Calculated properties

At the PET-MAD-S 1.6 (machine-learned potential) level, Ni2SrGe2 in #139 shows a volume of 18 Å³ per atom.
At the r2SCAN meta-GGA level, wurtzite CdTe in P63mc shows a volume of 35 Å³ per atom. In the lab, CdTe (F-43m) shows a volume of 34.01 Å³/atom (diffraction).
At the PET-MAD-S 1.6 (machine-learned potential) level, Sn4Pt in #68 shows a volume of 24 Å³ per atom. Measurements on it find a volume of 23.39 Å³/atom (diffraction).
At the RPBE level, CsLaNF in R3m shows a volume of 24 Å³ per atom.
According to DFT-LDA, Mo2S3Se in C2/m has a volume of 18 Å³ per atom.
According to GFN1-xTB (tight binding), Ga5SbP6 in #1 has a volume of 23 Å³ per atom.
At the r2SCAN meta-GGA level, Pb4SnS2Te3 in R-3m shows a volume of 31 Å³ per atom.
According to DFT-LDA, Y6GaBCPb in P4mm has a volume of 23 Å³ per atom.
According to DFT (PBE), MoCrN2 in #164 (remark: doubtful) has a volume of 9 Å³ per atom.
At the DFT (PBEsol) level, Lu2AlGaB8 in Amm2 shows a volume of 10 Å³ per atom.
At the DFT (PBE) level, Ca2SnO4 in Pbam shows a volume of 13 Å³ per atom. Experiment gives it a volume of 13.02 Å³/atom (diffraction).
At the DFT (PBEsol) level, monoclinic GaAlO3 in #12 shows a volume of 10 Å³ per atom.
According to Stillinger-Weber (force field), Cd5S3Se2 in R3m has a volume of 26 Å³ per atom.
At the DFT (PBEsol) level, MgGeO2 in #62 shows a volume of 13 Å³ per atom.
According to r2SCAN meta-GGA, MoWGeSi3 in #38 has a volume of 14 Å³ per atom.
According to r2SCAN meta-GGA, Ca2SrF6 in #164 has a volume of 14 Å³ per atom.